Rb<sub>2</sub>WClI<sub>2</sub>Br<sub>3</sub> (Fmm2), under uniaxial strain of -0.5% in the [100] direction by DFT (PBEsol) -> atomic volume 33 Å3/atom
C10H22 (P-1), at 1 GPa by HSE06+D3 -> calculated band-gap energy 8.2 eV
Os2PO5 (I41/amd) by WC (remark: doubtful: it includes the strain energy of another functional's geometry) -> enthalpy of formation -0.9 eV/atom
rokühnite (H<sub>4</sub>FeO<sub>2</sub>Cl<sub>2</sub>), under uniaxial strain of -1.5% in the [001] direction by DFT (PBEsol) -> magnetic moment per atom 0.4 μB per atom; vs expt.: unstrained H4FeO2Cl2 (C2/m): saturation moment per atom 0.4722 μB (in a saturating field, 4 K, static-field magnetization)
NbIr2 (P6/mmm) by MACE-MPA-0 (machine-learned potential) (remark: without LO-TO splitting) -> highest phonon wavenumber at q = 0 (without LO–TO splitting) 188 cm^-1
Cd<sub>2</sub>Al<sub>2</sub>O<sub>4</sub>Se (P-3m1) by HSE06+D3(BJ) -> near-Fermi-level density of states (DOS, window half-width ≈ 0.2 eV) 0.042 states/eV per atom
LiIrSi<sub>2</sub>O<sub>6</sub> (R3) by DFT (PBEsol) -> enthalpy of formation -1.9 eV/atom
Pu<sub>2</sub>InGe (P4/mmm) by PBEsol+SOC (remark: not the ground state) -> magnetic moment per atom 0.0 μB per atom
CH4 (I-43m), at 1.5 GPa by HSE06+D3 (remark: doubtful: two programs disagree under rVV10) -> hole effective mass (harmonic mean over directions) 1.591 m_e
Zn8S6TeSe (Pm) by r2SCAN meta-GGA -> hole effective mass (harmonic mean over directions) 0.352 m_e
La4Sn2O (I4/mmm) by MACE-MPA-0 (machine-learned potential) (remark: without LO-TO splitting) -> highest phonon wavenumber at q = 0 (without LO–TO splitting) 283 cm^-1
ordered Cd<sub>0.75</sub>Zn<sub>0.25</sub>S (P-43m) by DFT (PBEsol) (remark: doubtful) -> mean clamped-ion dielectric constant 6.369, n<sub>∞</sub> (orientational average) 2.524
MoPt<sub>3</sub>Cu<sub>2</sub> (P4/mmm), -0.5% biaxial strain parallel to (001) by DFT (PBEsol) -> atomic volume 14 Å3/atom
Ti<sub>3</sub>Cr<sub>5</sub> (Cmmm) by PET-OMat-S (machine-learned potential) (remark: without LO-TO splitting) -> highest phonon wavenumber at q = 0 (without LO–TO splitting) 278 cm^-1
TiSn<sub>3</sub>S<sub>6</sub>Se<sub>2</sub> (C2), biaxially strained by +1.6% in the (100) plane, cell otherwise fixed by r2SCAN meta-GGA -> E<sub>strain</sub> 3.139 meV per atom, half-trace of the in-plane stress tensor (compression negative) 1.414 GPa
C<sub>2</sub>H<sub>5</sub>N<sub>3</sub>S<sub>3</sub> (Cc) by GW (G0W0@PBEsol) -> calculated smallest direct gap 3.578 eV